DFT results

Task: estimate the r²SCAN result for FeB-type hafnium monosilicide.
Answer: maximum first-shell Hf–neighbour separation r_max 2.875 angstrom

Task: estimate the PBE result for In2NP [No. 115].
Answer: density 5.498 g/cc, mean nearest-neighbour (NN) spacing 2.351 angstrom, lattice parameter a 3.924 angstrom, lattice parameter c 10.77 angstrom and average distance from the In site to its 4 nearest neighbors 2.388 angstrom

Q: What does SCAN give for ordered Nb0.5Ta0.5Si [No. 25] (under uniaxial strain of -1% in the [001] direction)?
A: The calculated electronic band gap is 0.00 eV.

Q: What does LDA give for wurtzite Si0.5Ge0.5?
A: The formation energy from the elements is 0.03 eV per atom.

Task: estimate the PBE result for Ru3PtPdSi5 [P4mm] (remark: doubtful).
Answer: mean density of states in a window of roughly ±0.2 eV centred on EF 0.263 states/eV per atom

Task: estimate the revTPSS result for Ti2GeSi [P4/mmm] (at 8 GPa).
Answer: volume per atom 14.0 Å^3/atom

Task: estimate the MS2 result for NaCl-type tin selenide (remark: without LO-TO splitting).
Answer: highest optical phonon frequency at Γ 69 1/cm

Task: estimate the PBE result for CoNi3Si8 (cobalt nickel silicide) [No. 65].
Answer: maximum first-shell Co–neighbour separation r_max 2.322 angstrom

Task: estimate the PBE+D3(BJ) result for SnGeSiN4 [No. 6] (under uniaxial strain of -1% in the [100] direction) (remark: doubtful).
Answer: harmonic mean of the directional hole effective masses 4.000 mₑ

Task: estimate the revPBE+D3(BJ) result for ordered Sn0.5Ge0.5OS [No. 65] (under 16 GPa pressure) (remark: doubtful).
Answer: mean density of states in a window of roughly ±0.2 eV centred on EF 0.070 states/eV per atom

Task: estimate the PBE result for Y2Al3BN6 [No. 8] (under 3 GPa pressure) (remark: doubtful).
Answer: harmonic mean of the directional hole effective masses 3.606 mₑ

Q: What does MACE-MPA-0 (machine-learned potential) give for PdCoGe2 (palladium cobalt germanide) [No. 25]?
A: The arithmetic mean of the Voigt and Reuss shear moduli is 31.52 GPa, the polycrystalline Young's modulus (Hill) is 87.16 GPa and the Poisson's ratio (Hill) is 0.383.

Q: What does PBE give for BaCaCd2Si2 [Pmm2]?
A: The formation energy from the elements is -0.27 eV per atom.

Q: What does LDA give for ordered Mg0.25Cd0.25Zn0.5Te [No. 8] ((001) in-plane biaxial strain of -0.75%)?
A: The volume per atom is 30.0 Å^3/atom.

Q: What does Stillinger-Weber (force field) give for Cd2ZnS3 (cadmium zinc sulfide) [No. 156]?
A: The volume per atom is 23.0 Å^3/atom.

Measurements on IrO2 (P42/mnm) find a volume of 10.68 Å³/atom (diffraction).
Q: What does vdW-DF-C09 give for IrO2 [P42/mnm]?
A: The volume per atom is 10.6 Å^3/atom.